LiAlCl4 (P21/c): theory against experiment

Volume
- calculated, r2SCAN0: 24.55 Å³/atom
- calculated, r2SCAN+rVV10: 23.22 Å³/atom
- calculated, r2SCAN: 24.63 Å³/atom
- experiment: 24.63 Å³/atom (diffraction)